Computed values

Cl6La3Sr4Te4 (R-3m) was studied in DFT-r2SCAN, where its volume equals 31.6 Å^3/atom.
Fe3O10V3 (P-1) was studied in r²SCAN+U, where its volume equals 10.3 Å^3/atom.
Within r²SCAN+rVV10, sodium hexabromoplatinate(IV) (Na2PtBr6) (P-31m) is found to have a volume of 29.7 Å^3/atom.
Within r²SCAN+rVV10, Br12Fe2W (P-31m) is found to have a volume of 28.1 Å^3/atom.
Within DFT-PBE, Rh2MnAl (Fm-3m) is found to have a volume of 13.8 Å^3/atom.
Within DFT-r2SCAN, CuRuO3 (C2) is found to have a volume of 10.4 Å^3/atom.
Within rev-vdW-DF2, Lu4CO2Se2 (R-3m) is found to have a volume of 17.3 Å^3/atom.
HfFe2Pd5 (P4/mmm) was studied in DFT-r2SCAN, where its volume equals 14.8 Å^3/atom.
IrK2O6Zr (Fm-3m) was studied in DFT-r2SCAN, where its volume equals 12.9 Å^3/atom.
As measured, CdTe (F-43m) has a volume of 34.01 Å³/atom (diffraction). zinc-blende CdTe (F-43m) was studied in r²SCAN+D4, where its volume equals 34.8 Å^3/atom.
Within DFT-PBE, N2TaZr (P6_3/mmc) is found to have a volume of 11.3 Å^3/atom.
Within r²SCAN+rVV10, BiIrS3 (Pnma) is found to have a volume of 20.0 Å^3/atom.
Ni2PSi3 (Pn-3m) was studied in DFT-PBE, where its volume equals 13.6 Å^3/atom.
Within DFT-r2SCAN, calcium ferrite (CaFe2O4) (P2/m) is found to have a volume of 12.1 Å^3/atom.
As measured, Fe3Se4 (C2/m) has a volume of 17.70 Å³/atom (diffraction). triiron tetraselenide (Fe3Se4) (Pmm2) was studied in DFT-PBE, where its volume equals 24.5 Å^3/atom.
BO4PbRu (Pnma) was studied in DFT-r2SCAN, where its volume equals 12.7 Å^3/atom.